Computed values

When vanadium incorporated on the W sublattice in WMoN₂ (P3̄m1, no. 164) (1-in-9 replacement) is calculated with PET-OMat-S (machine-learned potential), the energy of substitution is -1.80 eV.
When a sheet of BN is calculated with vdW-DF-C09, the E_vac − E_VBM is 6.04 eV.
When Ta incorporated on the W sublattice (Ta_W) in MoW₂N₃ (R32, no. 155) (25% Ta substitution) is calculated with r²SCAN, the a is 4.982 Å, the c is 8.580 Å, the mean distance between the dopant and its 6 nearest neighbours is 2.192 Å and the relative change in mean atomic volume is 0.988 %.
We ran MACE-MPA-0 (machine-learned potential) on ZrHfO₄ (I4₁/a, no. 88) and found that its mean atomic volume is 11.5 Å³ per atom.
When CrMnSb₂ (Pnnm, no. 58) is calculated with LDA, the DOS within ~0.4 eV of EF is 0.548 states/eV per atom, the spin polarisation of the electronic states near the Fermi level is 15.05 % and the largest local spin magnetic moment μ_spin is 3.848 μ_B.
When SrCa2F6 (I4/mmm) is calculated with PBEsol, the E_form is -3.93 eV/atom.
When ZrNb₂C₃ (Immm, no. 71) is calculated with PBE, the DOS within ~0.4 eV of EF is 0.327 states/eV per atom, the Drude ħω_p (rms average over x, y and z) is 5.953 eV, the orientation-averaged ρλ product is 9.869 10⁻¹⁶ Ω m² and the alloy formation enthalpy from the Fm3̄m parent compounds ZrC and NbC is -7.441 meV atom⁻¹.
In experiments on undoped SnS1.25Se0.75 (alloy, P-3m1), the optical gap is 1.71 eV (300 K, piezoreflectance). When a neutral Se-on-S antisite (site 1 of 3) in Sn4S5Se3 (R3m) (24-atom cell) is calculated with mBJ, the computed width of the largest electronic gap close to EF is 1.303 eV and the computed gap between the highest occupied and lowest unoccupied levels is 1.303 eV.
We ran PBE on a (001) slab of MoPt2-type VPt₂ (12.6 Å thin film) and found that its DOS within ~0.2 eV of EF is 1.175 states/eV per atom.
When a neutral Al vacancy defect (Vac_Al) (site 3 of 4) in kyanite (Al₂SiO₅) (P1̄, no. 2) (32 atoms/cell) is calculated with LDA (remark: doubtful: differences from other cells or methods may come from unequal k-meshes, smearings or other settings), the largest local spin magnetic moment μ_spin is 0.305 μ_B.
We ran PBEsol on a neutral Ge vacancy in WGe2 (I4/mmm) (27-atom cell, W-rich) and found that its formation energy is 1.52 eV.
We ran PBEsol on tetragonal tungsten silicide (I4/mmm, no. 139) and found that its DOS within ~0.2 eV of EF is 0.090 states/eV per atom.